First-principles data

A neutral C vacancy (next to 4 Ta and 2 Ti) in TaTiC2 in P4/mmm (32 atoms per supercell, pure elements as reference) was studied in r2SCAN+rVV10 (remark: doubtful: it includes the strain energy of another functional's geometry), where its formation energy equals 1.0 eV.
A (001)-oriented surface of InCl (indium(I) chloride) in Cmcm (d_slab = 6.7 Å) was studied in PBE (remark: doubtful: it includes the strain energy of another functional's geometry), where its surface energy equals 0.1 J/m².
Within PBE, the (110) surface of Ta2MoCo in Fm-3m (6.7 Å film) is found to have a work function of 4.6 eV.
Within optB88-vdW, a (110)-oriented surface of MnFePdNi in P4mm (d_slab = 5.7 Å) is found to have a density of states within about 0.2 eV of the Fermi level of 0.792 states/eV per atom, a spin polarisation near the Fermi level of -54.65 % and a largest spin moment on one atom of 4.144 μB.
A free-standing 2D crystal of MoSSe in P63mc (2 layers thick) was studied in r2SCAN (remark: doubtful), where its ionization potential equals 6.0 eV.
Within rev-vdW-DF2, a neutral C vacancy in C in Fmmm (24-atom cell) (remark: doubtful: the moment doesn't fit the electron count, so bands are partly filled on this k-mesh) is found to have a net spin moment of the cell of 0.656 μB and a largest spin moment on one atom of 0.194 μB.
Within r2SCAN, a neutral Cd vacancy in ScCdInO4 in R3m (periodic cell with 49 atoms) is found to have a net spin moment of the cell of 2 μB and a largest spin moment on one atom of 0.496 μB.
GaAl3PSb2As in Pm was studied in PBEsol (remark: doubtful), where its static dielectric constant equals 13.
Within HSE06@PBE, a (10-10)-oriented surface of K2ClBr in R-3m (d_slab = 7.6 Å) is found to have a calculated band gap of 3.8 eV.
A (110)-oriented surface of vacancy-ordered double perovskite cesium tin(IV) chloride (d_slab = 7.3 Å) was studied in PBEsol, where its surface energy equals 0.1 J/m².
Within HSE06@PBE, BiSbS3 in R3m is found to have a calculated band gap of 0.8 eV.
Within SevenNet-l3i5 (machine-learned potential), half-Heusler NiMnSb is found to have a volume of 17 Å³ per atom. As measured, NiMnSb (F-43m) has a volume of 17.35 Å³/atom (diffraction).
Within PBE, a (11-20)-oriented surface of In2GaAlN4 in P3m1 (d_slab = 5.1 Å) is found to have an ionization potential of 5.2 eV.
Within PBE0@PBE, BaHgO2 in R-3m is found to have a calculated band gap of 4.6 eV.
Within PBE, O substituting for N in Ca2InN in P21/m (1 in 8) is found to have a substitution energy of -4.3 eV.
Within PBEsol, a neutral Si-on-N antisite (site 2 of 4) in MgZnSi2N4 in P21 (periodic cell with 32 atoms) is found to have a net spin moment of the cell of 1 μB and a largest spin moment on one atom of 0.180 μB.
Within r2SCAN, the (100) surface of Sr4PdPb in Pmn21 (8.0 Å film) (remark: doubtful: it includes the strain energy of another functional's geometry) is found to have a surface energy of 0.5 J/m².
A (110)-oriented surface of Ta2VC3 in I4/mmm (d_slab = 6.5 Å) was studied in PBE, where its work function equals 3.6 eV.
Sn2TeSe3 in C2/m was studied in LDA, where its density of states within about 0.4 eV of the Fermi level equals 0.247 states/eV per atom.
P substituting for S (site 2 of 3) in alpha-Al2S3 in P61 (1 in 18) was studied in HSE06@PBE, where its calculated widest gap near the Fermi level equals 1.699 eV, its calculated gap between filled and empty levels equals 1.690 eV, its net spin moment of the cell equals 1 μB and its largest spin moment on one atom equals 0.251 μB. When undoped Al2S3 (α, P61) is measured, the band gap is 4.1 eV (300 K).
Within r2SCAN+D3(BJ), a sheet of α-PtO2 in P-3m1 (2 layers) is found to have an ionization potential of 7.3 eV.
A (11-20)-oriented surface of delafossite silver aluminum oxide in R-3m (d_slab = 5.8 Å) was studied in PBE, where its mean distance to the nearest neighbour equals 1.890 Å, its distance between the film's outermost nuclei equals 4.660 Å and its shortest distance between two atoms equals 1.786 Å.
A (0001)-oriented film of Zr3Al (approximately 10 Å thick, with Hf on the outermost Zr sites) was studied in LDA, where its work function equals 4.4 eV.
A neutral In vacancy in Sc2InN3 in Immm (30-atom cell) was studied in PBE (remark: doubtful: the moment doesn't fit the electron count, so bands are partly filled on this k-mesh), where its net spin moment of the cell equals 0.778 μB and its largest spin moment on one atom equals 0.090 μB.
Within PBEsol+D3(BJ), SeS (selenium monosulfide) in P4/mmm (remark: doubtful: the cell and its end members may not have kept one structure) is found to have an energy of mixing from Se and S in the Pm-3m structure of 10.51 meV/atom.
Within PBEsol, NaLi5S6 in Amm2 (remark: doubtful: the cell and its end members may not have kept one structure) is found to have an energy of mixing from NaS and LiS in the P-62m structure of 18.74 meV/atom.
A neutral S-on-Se antisite in a sheet of In2SeS (36 atoms per supercell, pure elements as reference) was studied in PBEsol, where its formation energy equals -0.1 eV.
A free-standing 2D crystal of BiSbTe3 in P2/m (thickness 1 layer) was studied in r2SCAN+D4, where its electron affinity equals 4.2 eV.
Within r2SCAN+D3(BJ), In5SiGa2Te2Se6 in Cm (dopant pair: middle) is found to have a shortest distance between the two Si atoms of 4.141 Å.
Within WC, a (10-10)-oriented surface of GaSe (gallium(II) selenide) in P63/mmc (d_slab = 16.3 Å) is found to have a density of states within about 0.2 eV of the Fermi level of 0.298 states/eV per atom.
Within PBEsol, a neutral O vacancy (next to 2 Hf, 1 Nb and 1 Zr) in HfZrNb2O8 in Pm (24 atoms per supercell, pure elements as reference) is found to have a formation energy of 5.7 eV.
Within PET-OMat-S (machine-learned potential), Sb (antimony) in Fm-3m is found to have a volume of 27 Å³ per atom. When Sb (Fm-3m) is measured, the volume is 24.49 Å³/atom (diffraction).